Calculated properties

monoclinic TlPO$_3$ (#14); HSE12s; calculated lowest direct band-gap energy E$_{dir}$: 5.351 eV
monoclinic Bi$_2$Sb$_2$STe$_5$ (#10); GW (G0W0 from r2SCAN); calculated lowest direct band-gap energy E$_{dir}$: 0.391 eV
tetragonal Na$_2$FrSbS$_4$ (#121), (100) surface, 11.0 Å film; HSE06 hybrid DFT; calculated lowest direct band-gap energy E$_{dir}$: 3.345 eV
rhombohedral Ba$_2$NF (#166); OFR2; calculated lowest direct band-gap energy E$_{dir}$: 1.021 eV
rhombohedral Cd$_4$S$_3$Te (#160), (11$\bar{2}$0) surface, 6.3 Å film; BLYP+D3; calculated lowest direct band-gap energy E$_{dir}$: 1.708 eV
monoclinic Pb$_5$S$_2$SeTe$_2$ (#12), (010) surface, 8.7 Å film; DFT (PBEsol); calculated lowest direct band-gap energy E$_{dir}$: 1.003 eV
orthorhombic ZnCd$_4$STe$_4$ (#44), (100) surface, 6.7 Å film; HSE06 hybrid DFT (remark: doubtful: the cells may differ in a second way, such as a distortion that only some of them made, so their differences needn't come from the stated change); calculated lowest direct band-gap energy E$_{dir}$: 2.068 eV
monoclinic VGaO$_4$ (#12); optB88-vdW; calculated lowest direct band-gap energy E$_{dir}$: 2.582 eV
orthorhombic TeO$_2$ (#46); HSE06 hybrid DFT; calculated lowest direct band-gap energy E$_{dir}$: 4.148 eV; vs expt.: TeO2 (alpha-TeO2 (paratellurite), P41212): smallest direct gap = 3.79 eV (powder, diffuse reflectance spectroscopy)
ZrTi2SiO8 (Cmmm), (100) surface, 9.5 Å film; HSE06 hybrid DFT; calculated lowest direct band-gap energy E$_{dir}$: 3.080 eV
orthorhombic YbCsI$_3$ (#62); r2SCAN meta-GGA; calculated lowest direct band-gap energy E$_{dir}$: 1.363 eV
monoclinic AgAsO$_3$ (#12), (110) surface, 12.2 Å film; HISS; calculated lowest direct band-gap energy E$_{dir}$: 3.101 eV